CsLuO2 in P63/mmc was studied in r2SCAN+rVV10, where its ρ equals 8.05 g cm⁻³, its decomposition energy (negative if stable) equals -25 meV/atom and its cohesive energy equals 5.68 eV per atom. Experimentally, CsLuO2 (phase not stated) has a density of 7.8 g/cm³.
Within PBEsol+DMFT at 600 K, FeNa2Se2 in Ibam (double counting: following, kelvin: 600) is found to have a relative spectral weight of the magnetic ions at the poorer edge of that gap of 74 %.
orthorhombic perovskite CaKCl3 was studied in r2SCAN+rVV10, where its ρ equals 2.21 g cm⁻³, its decomposition energy (negative if stable) equals -6 meV/atom and its cohesive energy equals 4.04 eV per atom. When CaKCl3 (Pnma) is measured, the density is 2.16 g/cm³ (chlorocalcite (orthorhombic)).
Within r2SCAN+U+rVV10, FeO2H in R3m is found to have a maximum local magnetic moment of 3.97 μ_B, a saturation magnetization of 0.00 T and an energy change from FM to the most stable non-FM ordering of -37 meV per magnetic atom. Experiment gives FeO2H (α (goethite), Pnma) an ordered moment of 4 μB (for Fe). Experiment gives FeO2H (goethite, Pnma) a saturation magnetisation of 0.0025 T (weak parasitic ferromagnetism, approximate).
Within r2SCAN+U, Ba2UVO6 in Fm-3m (remark: the magnetic order is undecided) is found to have a magnetic moment per atom of 0.3 Bohr magnetons per atom.
Sr4LiAs2Te in I4/mcm was studied in GGA-PBE, where its average volume per atom equals 33 Å3/atom.
Within HSEsol, ordered Mg0.75Zn0.25Se in Pm is found to have a calculated lowest direct bandgap of 3.13 eV, a ρ of 3.77 g cm⁻³ and a decomposition energy (negative if stable) of 30 meV/atom.
ilmenite-type MnGeO3 in R-3 was studied in r2SCAN+U+rVV10, where its maximum local magnetic moment equals 4.15 μ_B, its saturation magnetization equals 0.00 T and its energy change from FM to the most stable non-FM ordering equals -43 meV per magnetic atom. As measured, it has an ordered moment of 4.6 μB (for Mn, at 4.2 K, by neutron diffraction, on a powder).
BaCu2SiSe4 in Ama2 was studied in HSEsol, where its calculated lowest direct bandgap equals 2.56 eV, its ρ equals 5.27 g cm⁻³ and its decomposition energy (negative if stable) equals -31 meV/atom. As measured, BaCu2SiSe4 (P3221) has a band gap of 2.62 eV (powder). As measured, BaCu2SiSe4 (trigonal) has a density of 5.281 g/cm³ (single crystal, calculated from X-ray cell).
Ti3CO2 in C2/m was studied in GGA-PBE, where its calculated bandgap energy equals 0.0 eV.
CuLaO2 in P4/nmm was studied in r²SCAN, where its magnetic moment per atom equals 0.0 Bohr magnetons per atom.
Within r²SCAN, Sn2ZnCuEu2 in P3m1 is found to have a magnetic moment per atom of 0.0 Bohr magnetons per atom.